Simulation summary

HSE predicts that Rh4Bi4Se3S (R3) has an average volume per atom of 20.4 Å³ per atom.

GGA-PBEsol gives BaMgTeSe (Pm) an average volume per atom of 29.8 Å³ per atom.

PET-OMAD-S (machine-learned potential) predicts that Sc2RuNi (Fm-3m) has an average volume per atom of 15.5 Å³ per atom.

rVV10 gives In4O4I3Br (Cm) an average volume per atom of 23.9 Å³ per atom.

r²SCAN+rVV10 predicts that CoNiVSi3 (I2_12_12_1) has an average volume per atom of 12.9 Å³ per atom.

B3PW91 gives cubic antiperovskite Ca3GeO (Pm-3m) an average volume per atom of 21.1 Å³ per atom. As measured, it has a volume of 21.14 Å³/atom (diffraction).

LDA predicts that Al3As2Sb (I-4m2) (at 6 GPa) has an average volume per atom of 22.5 Å³ per atom.

HSE gives Sc3SeP2 (Immm) an average volume per atom of 19.1 Å³ per atom.

MACE-MPA-0 (machine-learned potential) predicts that CoAuAgIn2 (P3m1) has an average volume per atom of 19.8 Å³ per atom.

r²SCAN gives SrCa2F6 (P-31m) an average volume per atom of 16.8 Å³ per atom.

GGA-PBEsol gives Ag2Pt5 (I4/mmm) an average volume per atom of 15.4 Å³ per atom.

LDA predicts that 4H-SnS2 (P63mc) has an average volume per atom of 21.9 Å³ per atom.

mBEEF predicts that K2AcSbS4 (P2/m) has an average volume per atom of 28.8 Å³ per atom.

GGA-PBEsol predicts that Al2In2NP2As (Pm) has an average volume per atom of 20.4 Å³ per atom.

GFN1-xTB (tight binding) gives Al3P2As (P3m1) an average volume per atom of 21.5 Å³ per atom.

rVV10 gives BaBi2Se4 (R-3m) an average volume per atom of 31.8 Å³ per atom.